Computed values

r²SCAN run on orthorhombic SnNi5 (#65) finished: volume per atom = 11.9 Å³ per atom
PBEsol run on orthorhombic Ga2Al2As3Bi (#35) finished: volume per atom = 24.9 Å³ per atom
r²SCAN run on tetragonal In3AlBa (#107) finished: volume per atom = 28.3 Å³ per atom
BEEF-vdW run on cubic NbO (#221), P = 7.5 GPa finished: volume per atom = 12.4 Å³ per atom; vs measured: NbO (Pm-3m) at ambient pressure: volume 12.44 Å³/atom (diffraction)
PET-OMAD-S (machine-learned potential) run on tetragonal Ru6WTi (#123) finished: volume per atom = 13.8 Å³ per atom
r²SCAN run on orthorhombic GaLaOSe2 (#57) finished: volume per atom = 20.4 Å³ per atom
PBEsol run on tetragonal TlRb3Cl4 (#139) finished: volume per atom = 34.0 Å³ per atom
r²SCAN run on rhombohedral SnZn4Te5 (#166) finished: volume per atom = 25.0 Å³ per atom